First-principles data

formula & space group & case & method & remark & result & measured \\
\hline
CaCuSb & P63/mmc & (0001) surface plane & DFT-PBE & - & surface energy 0.78 J/m² & - \\
Ra2PdAu & P21/m & no spin & DFT-r2SCAN & - & volume 34.7 Å³ per atom & - \\
sinhalite (MgAlBO4) & - & H in an interstitial position & DFT-r2SCAN & - & binding energy of one added H atom -3.21 eV; volume that one added H atom takes up 3.5 Å³; change of the cell's net moment with one H atom added 1 μB & - \\
MgAu8 & P-62m & - & DFT-r2SCAN & - & net moment 0.00 μB per atom & - \\
Th2Rh2Pb & P4/mbm & (201) surface plane & RPBE & on (201), nearest to Rh and Th & barrier to splitting gaseous N2 in RPBE 1.02 eV; transition-state energy for splitting N2 in RPBE 1.02 eV & - \\
FrSbO3 & P-31c & - & HSE06+D3 & - & calculated band gap 4.34 eV & - \\
MgSiCl & P-3m1 & (0001) surface & r²SCAN+rVV10 & - & ionization potential 3.47 eV & - \\
TaBeB & P63/mmc & interstitial H & DFT-r2SCAN & - & binding energy of one added H atom -1.07 eV; volume that one added H atom takes up 1.9 Å³; change of the cell's net moment with one H atom added 0.00 μB & - \\
SiO2: α-quartz with 2 N, 1 P and 1 H added, and 1 O and 1 Si removed, in charge state +1, structure fe668b & - & - & DFT-r2SCAN & - & energy from the start -3.28 eV & - \\
BaCa2(CO3)2F2 & Cmcm & - & DFT-r2SCAN & - & volume 13.2 Å³ per atom & volume 13.27 Å³/atom (diffraction) \\
beta-BaCu4S3 & - & - & DFT-r2SCAN & - & energy of formation -0.76 eV per atom & - \\
tetragonal Ruddlesden-Popper Sr3Hf2O7 & I4/mmm & (100) surface & DFT-r2SCAN & - & surface energy 1.14 J/m² & - \\
Ca2PdTl & Fm-3m & - & DFT-r2SCAN & - & density 6.52 g/cm³; cohesive energy 3.10 eV/atom; states at Fermi level 0.552 per eV per atom & - \\
FeCoAs2 & P21/m & - & DFT-r2SCAN & - & net moment 0.00 μB per atom & - \\
Na2ZnCl4 (sodium tetrachlorozincate) & Fd-3m & - & r²SCAN+rVV10 & - & energy of formation -1.83 eV per atom & - \\
Si: the Si(001) surface with 1 As, 1 P and 3 H added, structure 9caf24 & - & - & our DFT code (PBEsol) & - & energy from the start -3.21 eV & - \\
NbIO6 & P21/c & - & r²SCAN+rVV10 & - & density 5.31 g/cm³; energy above competing phases 36 meV/atom; cohesive energy 4.55 eV/atom & - \\
Hg2InTaO6 & R-3 & (10-14) surface plane & band alignment in G0W0 (on r²SCAN's bands) & - & ionisation energy by G0W0 7.29 eV; electron affinity by G0W0 at the most stable face 4.68 eV & - \\
CuCrS2 (copper chromium disulfide) & R3m & - & DFT-r2SCAN & - & net moment 0.00 μB per atom & - \\
neighboring La–vacancy pair in HfO2 (4-fold vacancy site, Δμ(O) = −1 eV) & - & - & VASP (PBEsol, Makov-Payne) & Fermi level 2 eV below the conduction edge & formation energy 4.23 eV & - \\
AlB2-type tantalum diboride & P6/mmm & - & DFT-r2SCAN & - & density 12.30 g/cm³; states at Fermi level 0.31 per eV per atom & density 12.58 g/cm³ \\
YNiBC & P4/nmm & - & DFT-r2SCAN & - & net moment 0.00 μB per atom & - \\
Zr2GeAs3 & Pmc21 & - & DFT-r2SCAN & - & energy of formation -0.90 eV per atom & - \\
BaSiN2 & Cmce & - & DFT-r2SCAN & - & volume 15.2 Å³ per atom & volume 15.09 Å³/atom (150 K, diffraction) \\
BaY2Ga6 & P6/mmm & - & DFT-PBE & - & net moment 0.00 μB per atom & - \\
ScPd2Tl & Fm-3m & - & r²SCAN+rVV10 & - & energy of formation -0.68 eV per atom & - \\
TlSbF8 & P-1 & - & DFT-r2SCAN & - & holes' distance to the next band at their edge 0.29 eV; electrons' least distance to the next band, among the states near their edge 2.95 eV; holes' least distance to the next band, among the states near their edge 0.07 eV & - \\
NaLiMoO4 & Pnma & - & DFT-r2SCAN & - & electron self-trapping energy 1.21 eV; depth of the self-trapped electron's level 2.69 eV; depth of the level of an electron self-trapped on Mo 2.69 eV & - \\
10^19.5 cm⁻³ Nb-doped WSe2 from growth at 700 °C and anion share 0.5 & - & - & VASP (PBEsol) & - & log10 of the holes per cm³ 19.39; supersaturation -0.680 eV & - \\
OsSi (osmium monosilicide) & Pm-3m & - & DFT-PBE & - & density 14.00 g/cm³; energy above competing phases 34 meV/atom; cohesive energy 6.81 eV/atom; states at Fermi level 0.15 per eV per atom & density 13.98 g/cm³ (CsCl type) \\
Σ5(310) symmetric tilt grain boundary of Ag with segregated B and C & - & - & DFT-PBE & - & boundary energy -1.19 J/m²; work of separation 1.22 J/m²; segregation energy of the least bound solute -2.18 eV; boundary expansion 0.690 Å & - \\
BaAlGeH & P3m1 & - & DFT-r2SCAN & - & energy of formation -0.64 eV per atom & - \\